Relaxed structures from a DFT study of Ta on Zn's site in ZnTe (F-43m)

They can include metastable forms and reference structures, such as a clean host or a free molecule. Learned potentials proposed many of the starting structures, and made any amorphous part.

A periodic cell (TaTe27Zn26, charge +2, net moment 1 μB), relaxed in HSE06:
54
Lattice="9.1221 0 -9.1221 0 9.1221 -9.1221 9.1221 9.1221 0" pbc="T T T"
Te 10.643 10.635 -16.751
Te 13.667 13.668 -16.712
Te 16.641 16.686 -16.706
Te 10.636 7.611 -13.67
Te 7.618 10.633 -13.661
Te 13.681 10.67 -13.683
Te 10.672 13.682 -13.675
Te 16.695 13.681 -13.688
Te 13.684 16.71 -13.684
Zn 6.094 6.105 -12.142
Zn 9.128 9.124 -12.132
Zn 12.153 12.152 -12.133
Te 13.697 13.671 -10.65
Te 10.732 16.693 -10.656
Te 10.635 4.585 -10.642
Te 7.604 7.604 -10.638
Te 13.658 7.605 -10.647
Te 4.59 10.643 -10.64
Te 10.64 10.637 -10.634
Te 16.713 10.649 -10.627
Te 7.611 13.665 -10.636
Zn 9.123 6.113 -9.12
Zn 6.103 9.126 -9.121
Zn 12.143 9.125 -9.12
Zn 9.122 12.143 -9.12
Ta 9.113 18.174 -9.129
Zn 6.039 3.095 -9.04
Zn 3.118 6.02 -9.04
Te 7.61 4.585 -7.6
Te 4.588 7.606 -7.594
Te 10.639 7.604 -7.605
Te 7.603 10.636 -7.607
Te 13.655 10.641 -7.603
Te 10.631 13.664 -7.607
Zn 3.036 3.056 -6.068
Zn 6.078 6.08 -6.061
Zn 12.152 6.106 -6.099
Zn 9.117 9.123 -6.108
Zn 6.094 12.152 -6.106
Zn 6.019 0.092 -6.017
Zn 9.046 3.118 -6.008
Zn 0.069 6.031 -6.021
Zn 3.094 9.07 -6.027
Te 4.56 4.553 -4.561
Te 7.609 7.609 -4.57
Te 10.627 10.632 -4.582
Zn 3.109 0.093 -3.105
Zn 0.081 3.118 -3.11
Zn 6.087 3.058 -3.052
Zn 9.059 6.035 -3.092
Zn 3.047 6.081 -3.057
Zn 6.027 9.071 -3.093
Zn 3.083 3.092 -0.078
Zn 6.005 6.017 -0.075

A periodic cell (TaTe27Zn26, charge +1, net moment 2 μB), relaxed in HSE06:
54
Lattice="9.1221 0 -9.1221 0 9.1221 -9.1221 9.1221 9.1221 0" pbc="T T T"
Te 10.668 10.671 -16.7
Te 13.676 13.674 -16.713
Te 16.666 16.663 -16.667
Te 10.643 7.606 -13.671
Te 7.605 10.64 -13.67
Te 13.682 10.663 -13.683
Te 10.654 13.674 -13.689
Te 16.714 13.675 -13.677
Te 13.683 16.718 -13.683
Zn 6.092 6.097 -12.151
Zn 9.123 9.129 -12.149
Zn 12.152 12.161 -12.149
Te 16.693 10.677 -10.67
Te 13.688 13.675 -10.65
Te 10.701 16.664 -10.696
Te 10.642 4.577 -10.641
Te 7.603 7.604 -10.64
Te 13.671 7.605 -10.643
Te 4.575 10.641 -10.639
Te 10.639 10.639 -10.639
Te 7.605 13.671 -10.639
Zn 6.053 3.08 -9.076
Zn 3.087 6.046 -9.077
Zn 9.123 6.102 -9.12
Zn 6.095 9.129 -9.12
Zn 12.152 9.129 -9.12
Zn 9.123 12.157 -9.12
Ta 9.117 18.195 -9.126
Te 7.603 4.577 -7.601
Te 4.574 7.606 -7.599
Te 10.64 7.604 -7.603
Te 7.605 10.639 -7.604
Te 13.669 10.64 -7.604
Te 10.639 13.671 -7.603
Zn 3.044 3.051 -6.076
Zn 9.081 3.078 -6.052
Zn 6.077 6.085 -6.072
Zn 12.154 6.098 -6.09
Zn 9.123 9.129 -6.091
Zn 6.095 12.161 -6.091
Zn 6.045 0.05 -6.043
Zn 0.042 6.047 -6.035
Zn 3.075 9.098 -6.046
Te 4.56 4.558 -4.561
Te 7.602 7.605 -4.571
Te 10.639 10.639 -4.572
Zn 3.079 0.05 -3.075
Zn 0.044 3.08 -3.068
Zn 9.084 6.046 -3.084
Zn 6.046 9.098 -3.075
Zn 6.08 3.052 -3.043
Zn 3.048 6.085 -3.046
Zn 3.07 3.078 -0.042
Zn 6.037 6.045 -0.04

A periodic cell (TaTe27Zn26, net moment 3 μB), relaxed in HSE06:
54
Lattice="9.1221 0 -9.1221 0 9.1221 -9.1221 9.1221 9.1221 0" pbc="T T T"
Te 13.691 13.693 -16.717
Te 16.716 16.71 -16.746
Te 10.802 10.734 -16.558
Zn 18.234 15.209 -15.208
Zn 15.203 18.233 -15.209
Te 10.63 7.582 -13.672
Te 7.594 10.626 -13.683
Te 13.682 10.657 -13.682
Te 10.65 13.692 -13.675
Te 16.717 13.684 -13.687
Te 13.683 16.725 -13.683
Zn 6.082 6.088 -12.16
Zn 9.124 9.129 -12.156
Zn 6.079 12.158 -12.163
Zn 12.158 12.167 -12.157
Zn 12.156 18.232 -12.163
Te 16.644 10.627 -10.726
Te 10.618 16.708 -10.654
Te 10.628 4.542 -10.64
Te 7.601 7.598 -10.64
Te 13.668 7.588 -10.646
Te 4.557 10.627 -10.648
Te 10.64 10.64 -10.638
Te 7.596 13.675 -10.648
Te 13.679 13.684 -10.645
Ta 9.193 0.149 -9.054
Zn 9.124 6.087 -9.119
Zn 6.084 9.13 -9.119
Zn 12.164 9.128 -9.122
Zn 9.122 12.175 -9.121
Zn 15.189 12.163 -9.135
Zn 12.154 15.209 -9.132
Te 7.601 4.542 -7.617
Te 4.568 7.582 -7.613
Te 10.641 7.6 -7.603
Te 7.604 10.64 -7.604
Te 13.684 10.636 -7.601
Te 10.641 13.684 -7.602
Zn 6.084 6.067 -6.091
Zn 12.161 6.091 -6.082
Zn 9.121 9.128 -6.08
Zn 6.084 12.167 -6.086
Zn 12.161 12.165 -6.084
Zn 9.098 3.077 -6.035
Zn 3.104 9.053 -6.014
Te 4.559 4.55 -4.562
Te 7.596 7.588 -4.578
Te 10.643 10.635 -4.562
Zn 9.107 6.078 -3.052
Zn 6.032 9.083 -3.091
Zn 9.112 12.166 -3.058
Zn 3.033 6.067 -3.035
Zn 3.083 3.075 -0.019
Zn 6.074 6.08 -0.012

A periodic cell (TaTe27Zn26, charge -1, net moment 2 μB), relaxed in HSE06:
54
Lattice="9.1221 0 -9.1221 0 9.1221 -9.1221 9.1221 9.1221 0" pbc="T T T"
Te 10.581 10.554 -16.787
Te 16.643 16.7 -16.797
Te 13.62 13.561 -16.676
Zn 12.214 9.239 -15.153
Zn 18.208 15.264 -15.246
Zn 15.111 12.047 -15.106
Te 16.684 13.718 -13.759
Te 10.631 7.623 -13.727
Te 7.583 10.64 -13.698
Te 10.698 13.56 -13.749
Te 13.653 16.731 -13.718
Te 13.829 10.434 -13.541
Zn 12.268 12.047 -12.255
Zn 9.139 3.168 -12.217
Zn 12.166 6.122 -12.192
Zn 9.13 9.134 -12.176
Zn 15.184 15.212 -12.188
Te 16.435 10.917 -10.939
Te 10.651 4.602 -10.654
Te 7.583 7.609 -10.666
Te 4.55 10.64 -10.664
Te 10.642 10.655 -10.659
Te 7.587 13.724 -10.661
Te 13.615 13.719 -10.684
Te 10.576 16.7 -10.725
Te 13.659 7.581 -10.638
Ta 17.946 9.262 -9.426
Zn 12.127 15.265 -9.16
Zn 12.106 3.009 -9.145
Zn 6.037 3.167 -9.111
Zn 15.051 5.998 -9.073
Zn 9.116 6.118 -9.133
Zn 6.073 9.134 -9.119
Zn 12.174 9.135 -9.142
Zn 9.1 12.183 -9.149
Te 7.597 4.602 -7.597
Te 4.523 7.625 -7.615
Te 10.641 7.623 -7.61
Te 7.589 10.656 -7.607
Te 13.681 10.672 -7.623
Te 10.617 13.715 -7.632
Zn 9.103 3.01 -6.139
Zn 6.058 6.122 -6.083
Zn 12.138 6.06 -6.11
Zn 9.11 9.135 -6.079
Zn 15.19 9.124 -6.105
Zn 12.137 12.185 -6.113
Te 4.543 4.564 -4.584
Te 7.618 7.578 -4.593
Te 10.627 10.671 -4.569
Zn 9.179 5.996 -3.195
Zn 12.145 9.124 -3.058
Zn 6.078 3.07 -3.047
Zn 7.163 8.083 -1.969

A periodic cell (TaTe27Zn26, charge -2, net moment 3 μB), relaxed in HSE06:
54
Lattice="9.1221 0 -9.1221 0 9.1221 -9.1221 9.1221 9.1221 0" pbc="T T T"
Te 10.525 10.571 -16.844
Te 16.694 16.67 -16.756
Te 13.635 13.594 -16.683
Zn 12.145 9.302 -15.222
Zn 18.215 15.227 -15.224
Zn 15.222 18.224 -15.238
Zn 15.096 12.061 -15.106
Te 10.634 7.63 -13.74
Te 7.592 10.656 -13.71
Te 10.692 13.591 -13.735
Te 16.684 13.702 -13.747
Te 13.661 16.747 -13.707
Te 13.789 10.433 -13.582
Zn 12.268 12.06 -12.272
Zn 9.109 3.153 -12.162
Zn 12.145 6.128 -12.189
Zn 9.128 9.136 -12.188
Zn 15.181 15.199 -12.19
Zn 12.13 18.225 -12.146
Te 16.405 10.913 -10.978
Te 7.58 7.614 -10.668
Te 4.538 10.655 -10.654
Te 10.642 10.659 -10.665
Te 7.587 13.72 -10.661
Te 13.627 13.702 -10.683
Te 10.611 16.672 -10.673
Te 10.647 4.602 -10.648
Te 13.63 7.577 -10.634
Ta 17.917 9.205 -9.448
Zn 12.149 15.229 -9.155
Zn 12.089 3.023 -9.102
Zn 6.091 3.145 -9.145
Zn 15.092 6.044 -9.072
Zn 9.118 6.122 -9.13
Zn 6.061 9.136 -9.12
Zn 12.176 9.145 -9.138
Zn 9.1 12.185 -9.148
Te 7.6 4.599 -7.604
Te 4.51 7.631 -7.612
Te 10.645 7.631 -7.606
Te 7.584 10.66 -7.606
Te 13.708 10.667 -7.625
Te 10.634 13.688 -7.616
Zn 9.145 3.023 -6.157
Zn 6.06 6.124 -6.104
Zn 12.151 6.07 -6.098
Zn 9.115 9.146 -6.076
Zn 12.153 12.152 -6.096
Te 4.544 4.571 -4.582
Te 7.624 7.571 -4.625
Te 10.625 10.668 -4.542
Zn 9.18 6.041 -3.154
Zn 6.079 3.067 -3.045
Zn 7.144 8.067 -1.993

A periodic cell (TaTe27Zn26, charge -3, net moment 2 μB), relaxed in HSE06:
54
Lattice="9.1221 0 -9.1221 0 9.1221 -9.1221 9.1221 9.1221 0" pbc="T T T"
Zn 15.143 15.194 -18.167
Te 10.5 10.592 -16.867
Te 16.792 16.743 -16.853
Te 13.651 13.621 -16.676
Zn 12.107 9.293 -15.261
Zn 18.183 15.225 -15.278
Zn 15.283 18.14 -15.259
Zn 12.173 15.212 -15.198
Zn 15.104 12.081 -15.095
Te 10.619 7.618 -13.753
Te 7.589 10.66 -13.714
Te 10.701 13.618 -13.717
Te 16.703 13.708 -13.738
Te 13.675 16.767 -13.689
Te 13.746 10.44 -13.625
Zn 12.28 12.08 -12.262
Zn 12.137 6.128 -12.19
Zn 9.13 9.143 -12.198
Zn 9.206 15.188 -12.229
Zn 15.177 15.185 -12.19
Zn 9.127 3.098 -12.146
Zn 12.103 18.141 -12.083
Te 16.297 10.93 -11.097
Te 7.58 7.618 -10.668
Te 4.535 10.658 -10.659
Te 10.652 10.656 -10.661
Te 7.594 13.719 -10.653
Te 13.642 13.7 -10.658
Te 10.643 4.595 -10.647
Te 13.628 7.559 -10.623
Te 10.506 16.743 -10.574
Ta 17.845 9.365 -9.518
Zn 12.094 15.225 -9.194
Zn 12.108 3.03 -9.091
Zn 6.118 3.076 -9.128
Zn 9.119 6.122 -9.129
Zn 6.051 9.143 -9.117
Zn 12.191 9.142 -9.13
Zn 9.111 12.187 -9.136
Te 7.6 4.592 -7.609
Te 4.493 7.619 -7.629
Te 10.649 7.631 -7.601
Te 13.737 10.634 -7.607
Te 7.586 10.657 -7.596
Te 10.658 13.659 -7.592
Zn 9.156 3.034 -6.14
Zn 6.054 6.122 -6.117
Zn 9.12 9.144 -6.059
Zn 12.167 12.088 -6.082
Te 4.539 4.564 -4.586
Te 7.632 7.547 -4.63
Te 10.641 10.636 -4.512
Zn 6.083 3.069 -3.043
Zn 7.147 8.059 -1.998

A periodic cell (TaTe27Zn26, charge -2, net moment 1 μB), relaxed in HSE06:
54
Lattice="9.1221 0 -9.1221 0 9.1221 -9.1221 9.1221 9.1221 0" pbc="T T T"
Zn 15.102 15.146 -18.162
Te 16.719 16.747 -16.856
Te 10.544 10.586 -16.819
Te 13.634 13.58 -16.67
Zn 18.178 15.259 -15.288
Zn 12.165 9.254 -15.204
Zn 15.241 18.17 -15.244
Zn 15.116 12.059 -15.094
Te 16.699 13.718 -13.751
Te 10.616 7.619 -13.746
Te 7.578 10.646 -13.706
Te 10.714 13.571 -13.734
Te 13.664 16.739 -13.698
Te 13.795 10.425 -13.58
Zn 9.22 15.134 -12.273
Zn 9.151 3.133 -12.197
Zn 12.157 6.139 -12.192
Zn 9.129 9.143 -12.188
Zn 12.287 12.053 -12.245
Zn 15.183 15.192 -12.183
Zn 12.117 18.17 -12.123
Te 16.352 10.948 -11.029
Te 10.651 4.607 -10.655
Te 7.581 7.615 -10.667
Te 4.543 10.645 -10.67
Te 10.65 10.649 -10.655
Te 7.595 13.723 -10.656
Te 13.63 13.71 -10.66
Te 13.663 7.566 -10.628
Te 10.506 16.746 -10.644
Ta 17.872 9.37 -9.493
Zn 12.082 15.255 -9.199
Zn 12.114 3.018 -9.132
Zn 6.062 3.116 -9.094
Zn 9.116 6.122 -9.131
Zn 6.058 9.14 -9.117
Zn 12.193 9.132 -9.134
Zn 9.108 12.184 -9.139
Te 7.592 4.606 -7.597
Te 4.498 7.618 -7.633
Te 10.649 7.622 -7.603
Te 7.59 10.65 -7.599
Te 13.703 10.647 -7.599
Te 10.635 13.689 -7.611
Zn 9.114 3.025 -6.131
Zn 6.042 6.128 -6.097
Zn 12.157 6.07 -6.091
Zn 9.117 9.136 -6.063
Zn 12.147 12.14 -6.093
Te 4.537 4.567 -4.582
Te 7.638 7.542 -4.609
Te 10.641 10.646 -4.539
Zn 6.082 3.075 -3.045
Zn 7.176 8.088 -2

A periodic cell (TaTe27Zn26, charge -2, net moment 3 μB), relaxed in HSE06 with forces of up to 0.11 eV/Å left:
54
Lattice="9.1221 0 -9.1221 0 9.1221 -9.1221 9.1221 9.1221 0" pbc="T T T"
Te 10.522 10.582 -16.846
Te 16.702 16.694 -16.771
Te 13.645 13.593 -16.683
Zn 12.129 9.292 -15.237
Zn 18.212 15.243 -15.243
Zn 15.226 18.216 -15.229
Zn 15.107 12.06 -15.102
Te 16.696 13.712 -13.759
Te 10.632 7.626 -13.741
Te 7.592 10.652 -13.704
Te 10.697 13.586 -13.725
Te 13.666 16.74 -13.701
Te 13.768 10.435 -13.607
Zn 12.275 12.055 -12.259
Zn 9.119 3.153 -12.167
Zn 12.142 6.126 -12.186
Zn 9.132 9.133 -12.186
Zn 15.187 15.183 -12.182
Zn 12.137 18.217 -12.141
Te 16.379 10.948 -11.002
Te 7.58 7.608 -10.667
Te 4.541 10.651 -10.654
Te 10.645 10.651 -10.657
Te 7.591 13.721 -10.658
Te 13.616 13.71 -10.668
Te 10.597 16.693 -10.665
Te 10.648 4.597 -10.646
Te 13.633 7.574 -10.635
Ta 17.904 9.245 -9.463
Zn 12.129 15.241 -9.158
Zn 12.095 3.022 -9.101
Zn 6.086 3.141 -9.13
Zn 15.094 6.047 -9.066
Zn 9.117 6.116 -9.129
Zn 6.06 9.132 -9.116
Zn 12.181 9.134 -9.136
Zn 9.101 12.181 -9.147
Te 7.602 4.593 -7.6
Te 4.506 7.626 -7.614
Te 10.65 7.62 -7.602
Te 7.59 10.652 -7.605
Te 13.708 10.659 -7.617
Te 10.631 13.691 -7.617
Zn 9.147 3.021 -6.15
Zn 6.054 6.118 -6.108
Zn 12.154 6.06 -6.095
Zn 9.117 9.137 -6.074
Zn 12.15 12.15 -6.097
Te 4.541 4.566 -4.582
Te 7.628 7.558 -4.628
Te 10.63 10.661 -4.54
Zn 9.191 6.037 -3.153
Zn 6.081 3.067 -3.043
Zn 7.143 8.105 -2.011

A periodic cell (TaTe27Zn26, charge +3), relaxed in DD-RSH-CAM:
54
Lattice="9.1221 0 -9.1221 0 9.1221 -9.1221 9.1221 9.1221 0" pbc="T T T"
Te 10.586 10.606 -16.785
Te 13.683 13.681 -16.689
Te 16.693 16.718 -16.69
Te 10.639 7.613 -13.658
Te 13.684 10.69 -13.682
Te 10.679 13.681 -13.684
Te 16.692 13.681 -13.68
Te 13.684 16.699 -13.683
Te 7.622 10.629 -13.649
Zn 6.103 6.111 -12.139
Zn 9.129 9.118 -12.121
Zn 12.137 12.147 -12.131
Te 13.684 13.681 -10.673
Te 10.682 16.72 -10.667
Te 10.63 4.587 -10.629
Te 7.604 7.603 -10.639
Te 13.66 7.61 -10.639
Te 4.596 10.629 -10.622
Te 10.639 10.637 -10.638
Te 16.763 10.627 -10.595
Te 7.617 13.659 -10.629
Zn 9.122 6.127 -9.121
Zn 6.123 9.118 -9.113
Zn 12.123 9.116 -9.129
Zn 9.121 12.127 -9.121
Ta 9.111 18.164 -9.133
Zn 5.988 3.137 -9.008
Zn 3.129 6.003 -9.016
Te 7.615 4.587 -7.614
Te 4.586 7.613 -7.603
Te 10.639 7.602 -7.604
Te 7.606 10.636 -7.604
Te 13.646 10.627 -7.621
Te 10.625 13.658 -7.616
Zn 3.041 3.054 -6.078
Zn 6.07 6.073 -6.065
Zn 12.143 6.113 -6.102
Zn 9.114 9.115 -6.12
Zn 6.112 12.148 -6.107
Zn 5.987 0.128 -5.986
Zn 9.013 3.141 -5.984
Zn 0.102 6.004 -5.991
Zn 3.126 9.041 -5.995
Te 4.559 4.547 -4.562
Te 7.606 7.609 -4.582
Te 10.621 10.626 -4.595
Zn 3.138 0.13 -3.136
Zn 0.11 3.137 -3.131
Zn 9.031 6.006 -3.122
Zn 3.055 6.073 -3.053
Zn 6 9.041 -3.122
Zn 6.08 3.057 -3.043
Zn 3.135 3.139 -0.108
Zn 5.998 6.004 -0.097

A periodic cell (TaTe27Zn26, charge +2, net moment 1 μB), relaxed in DD-RSH-CAM with forces of up to 0.11 eV/Å left:
54
Lattice="9.1221 0 -9.1221 0 9.1221 -9.1221 9.1221 9.1221 0" pbc="T T T"
Te 10.638 10.639 -16.757
Te 13.666 13.668 -16.71
Te 16.64 16.684 -16.709
Te 10.636 7.612 -13.671
Te 7.622 10.632 -13.661
Te 13.681 10.672 -13.683
Te 10.674 13.682 -13.675
Te 16.694 13.681 -13.688
Te 13.684 16.709 -13.684
Zn 6.093 6.104 -12.142
Zn 9.129 9.122 -12.13
Zn 12.153 12.152 -12.133
Te 13.697 13.671 -10.652
Te 10.733 16.692 -10.653
Te 10.633 4.585 -10.641
Te 7.603 7.603 -10.638
Te 13.659 7.608 -10.647
Te 4.59 10.642 -10.639
Te 10.641 10.638 -10.635
Te 16.718 10.654 -10.622
Te 7.613 13.666 -10.636
Zn 9.123 6.114 -9.12
Zn 6.104 9.124 -9.12
Zn 12.142 9.124 -9.121
Zn 9.122 12.142 -9.121
Ta 9.113 18.171 -9.13
Zn 6.039 3.095 -9.041
Zn 3.119 6.019 -9.039
Te 7.613 4.584 -7.6
Te 4.587 7.609 -7.593
Te 10.64 7.603 -7.604
Te 7.603 10.637 -7.606
Te 13.655 10.64 -7.605
Te 10.629 13.665 -7.607
Zn 3.034 3.055 -6.069
Zn 6.079 6.08 -6.062
Zn 12.152 6.105 -6.098
Zn 9.115 9.12 -6.109
Zn 6.094 12.152 -6.105
Zn 6.021 0.091 -6.018
Zn 9.051 3.115 -6.011
Zn 0.065 6.034 -6.022
Zn 3.09 9.076 -6.03
Te 4.56 4.553 -4.561
Te 7.609 7.61 -4.568
Te 10.623 10.631 -4.583
Zn 3.107 0.093 -3.104
Zn 0.077 3.115 -3.108
Zn 6.089 3.056 -3.052
Zn 9.064 6.037 -3.09
Zn 3.047 6.081 -3.056
Zn 6.031 9.076 -3.091
Zn 3.083 3.092 -0.077
Zn 6.003 6.015 -0.075

A periodic cell (TaTe27Zn26, net moment 3 μB), relaxed in DD-RSH-CAM:
54
Lattice="9.1221 0 -9.1221 0 9.1221 -9.1221 9.1221 9.1221 0" pbc="T T T"
Te 16.722 16.717 -16.757
Te 13.692 13.695 -16.718
Te 10.81 10.737 -16.549
Zn 18.232 15.212 -15.212
Zn 15.206 18.229 -15.213
Te 10.628 7.581 -13.67
Te 7.593 10.625 -13.684
Te 13.682 10.66 -13.682
Te 10.65 13.694 -13.673
Te 16.718 13.686 -13.688
Te 13.683 16.725 -13.683
Zn 6.082 6.087 -12.16
Zn 9.123 9.129 -12.156
Zn 6.078 12.156 -12.163
Zn 12.157 12.167 -12.156
Zn 12.152 18.229 -12.161
Te 16.646 10.617 -10.725
Te 10.625 4.54 -10.64
Te 7.601 7.599 -10.64
Te 13.665 7.588 -10.645
Te 4.556 10.625 -10.649
Te 10.64 10.641 -10.637
Te 7.595 13.674 -10.648
Te 13.678 13.686 -10.644
Te 10.607 16.715 -10.648
Zn 9.124 6.087 -9.119
Zn 6.085 9.13 -9.12
Zn 12.165 9.128 -9.121
Zn 9.123 12.175 -9.12
Zn 15.192 12.158 -9.138
Zn 12.15 15.212 -9.134
Ta 9.201 0.164 -9.047
Te 7.602 4.54 -7.62
Te 4.57 7.581 -7.616
Te 10.641 7.602 -7.603
Te 7.604 10.641 -7.604
Te 13.685 10.637 -7.6
Te 10.642 13.685 -7.601
Zn 6.084 6.065 -6.093
Zn 12.161 6.09 -6.082
Zn 9.122 9.128 -6.08
Zn 6.085 12.167 -6.087
Zn 12.161 12.164 -6.084
Zn 9.097 3.076 -6.036
Zn 3.107 9.046 -6.012
Te 4.559 4.552 -4.562
Te 7.597 7.587 -4.581
Te 10.644 10.636 -4.561
Zn 9.105 6.079 -3.051
Zn 6.03 9.079 -3.094
Zn 9.109 12.161 -3.056
Zn 3.031 6.065 -3.034
Zn 3.082 3.074 -0.02
Zn 6.075 6.081 -0.014

A periodic cell (TaTe27Zn26, charge -1, net moment 2 μB), relaxed in DD-RSH-CAM:
54
Lattice="9.1221 0 -9.1221 0 9.1221 -9.1221 9.1221 9.1221 0" pbc="T T T"
Te 10.592 10.54 -16.775
Te 16.646 16.712 -16.814
Te 13.617 13.547 -16.663
Zn 18.204 15.271 -15.256
Zn 12.232 9.245 -15.135
Zn 15.107 12.028 -15.088
Te 10.712 13.546 -13.751
Te 16.681 13.72 -13.767
Te 10.629 7.626 -13.733
Te 7.583 10.642 -13.695
Te 13.654 16.729 -13.717
Te 13.869 10.391 -13.501
Zn 12.287 12.028 -12.259
Zn 9.131 3.164 -12.215
Zn 12.163 6.122 -12.198
Zn 9.131 9.133 -12.175
Zn 15.184 15.208 -12.188
Te 16.412 10.897 -10.963
Te 10.651 4.603 -10.653
Te 7.582 7.609 -10.667
Te 4.553 10.642 -10.664
Te 10.639 10.664 -10.66
Te 7.585 13.746 -10.664
Te 13.608 13.722 -10.686
Te 10.559 16.712 -10.722
Te 13.656 7.594 -10.649
Ta 17.951 9.293 -9.422
Zn 9.096 12.193 -9.153
Zn 12.118 15.271 -9.164
Zn 6.038 3.163 -9.119
Zn 15.035 5.998 -9.066
Zn 9.116 6.119 -9.133
Zn 6.074 9.133 -9.118
Zn 12.172 9.142 -9.143
Te 7.598 4.603 -7.597
Te 4.517 7.628 -7.616
Te 10.642 7.627 -7.61
Te 7.589 10.665 -7.61
Te 13.686 10.672 -7.621
Te 10.617 13.717 -7.631
Zn 9.105 3.005 -6.142
Zn 6.051 6.122 -6.085
Zn 12.137 6.061 -6.111
Zn 9.109 9.143 -6.08
Zn 15.195 9.121 -6.105
Zn 12.135 12.183 -6.114
Te 4.543 4.561 -4.584
Te 7.608 7.591 -4.596
Te 10.629 10.671 -4.564
Zn 9.186 5.996 -3.211
Zn 12.145 9.121 -3.053
Zn 6.082 3.074 -3.043
Zn 7.162 8.072 -1.97
Zn 2.98 3.003 -0.021

A periodic cell (TaTe27Zn26, charge -2, net moment 3 μB), relaxed in DD-RSH-CAM:
54
Lattice="9.1221 0 -9.1221 0 9.1221 -9.1221 9.1221 9.1221 0" pbc="T T T"
Te 10.53 10.565 -16.839
Te 16.701 16.678 -16.77
Te 13.636 13.584 -16.671
Zn 12.156 9.308 -15.211
Zn 18.215 15.229 -15.23
Zn 15.229 18.22 -15.24
Zn 15.092 12.043 -15.089
Te 16.684 13.701 -13.752
Te 10.634 7.634 -13.746
Te 7.593 10.659 -13.708
Te 10.704 13.581 -13.734
Te 13.662 16.747 -13.706
Te 13.82 10.39 -13.551
Zn 12.285 12.042 -12.276
Zn 9.104 3.144 -12.158
Zn 12.143 6.128 -12.196
Zn 9.129 9.136 -12.188
Zn 15.181 15.195 -12.19
Zn 12.128 18.221 -12.139
Te 16.377 10.892 -11.005
Te 7.578 7.614 -10.67
Te 4.54 10.658 -10.653
Te 10.639 10.668 -10.665
Te 7.584 13.737 -10.664
Te 13.622 13.701 -10.682
Te 10.597 16.68 -10.666
Te 10.648 4.604 -10.647
Te 13.626 7.59 -10.643
Ta 17.918 9.237 -9.448
Zn 6.096 3.136 -9.15
Zn 9.095 12.194 -9.153
Zn 12.143 15.231 -9.155
Zn 12.087 3.021 -9.1
Zn 15.082 6.047 -9.069
Zn 9.118 6.124 -9.13
Zn 6.061 9.136 -9.119
Zn 12.174 9.153 -9.138
Te 7.601 4.6 -7.603
Te 4.504 7.635 -7.612
Te 10.646 7.636 -7.606
Te 7.583 10.669 -7.609
Te 13.714 10.667 -7.623
Te 10.636 13.686 -7.614
Zn 9.147 3.021 -6.159
Zn 6.053 6.125 -6.106
Zn 12.151 6.071 -6.098
Zn 9.114 9.154 -6.078
Zn 12.154 12.147 -6.096
Te 4.544 4.569 -4.582
Te 7.615 7.584 -4.629
Te 10.627 10.668 -4.536
Zn 9.184 6.043 -3.165
Zn 6.082 3.069 -3.042
Zn 7.139 8.058 -1.997

A periodic cell (TaTe27Zn26, charge -3, net moment 2 μB), relaxed in DD-RSH-CAM with forces of up to 0.12 eV/Å left:
54
Lattice="9.1221 0 -9.1221 0 9.1221 -9.1221 9.1221 9.1221 0" pbc="T T T"
Zn 15.136 15.198 -18.158
Te 10.503 10.583 -16.863
Te 16.803 16.762 -16.87
Te 13.653 13.611 -16.665
Zn 12.111 9.292 -15.256
Zn 15.29 18.137 -15.263
Zn 12.172 15.215 -15.199
Zn 15.101 12.064 -15.076
Te 10.616 7.617 -13.759
Te 7.588 10.662 -13.716
Te 10.713 13.608 -13.716
Te 16.711 13.706 -13.74
Te 13.677 16.767 -13.686
Te 13.768 10.394 -13.602
Zn 12.299 12.063 -12.264
Zn 12.136 6.129 -12.196
Zn 9.131 9.144 -12.199
Zn 9.216 15.192 -12.236
Zn 15.178 15.18 -12.189
Zn 9.124 3.082 -12.132
Zn 12.098 18.138 -12.076
Te 16.259 10.906 -11.136
Te 7.579 7.62 -10.67
Te 4.533 10.66 -10.661
Te 10.649 10.665 -10.663
Te 7.59 13.735 -10.657
Te 10.645 4.598 -10.645
Te 13.627 7.57 -10.631
Te 13.642 13.697 -10.649
Te 10.491 16.761 -10.562
Ta 17.838 9.421 -9.526
Zn 12.084 15.227 -9.195
Zn 12.103 3.026 -9.09
Zn 6.134 3.058 -9.131
Zn 9.119 6.125 -9.128
Zn 6.049 9.143 -9.117
Zn 12.192 9.152 -9.13
Zn 9.107 12.196 -9.14
Te 7.601 4.595 -7.607
Te 4.487 7.619 -7.632
Te 10.65 7.638 -7.6
Te 13.747 10.632 -7.602
Te 7.584 10.666 -7.598
Te 10.664 13.651 -7.586
Zn 9.059 15.227 -6.167
Zn 9.158 3.031 -6.144
Zn 6.047 6.124 -6.118
Zn 9.12 9.153 -6.058
Zn 12.17 12.077 -6.078
Te 4.538 4.564 -4.587
Te 7.625 7.558 -4.632
Te 10.646 10.634 -4.502
Zn 6.084 3.07 -3.043
Zn 7.143 8.055 -2.002
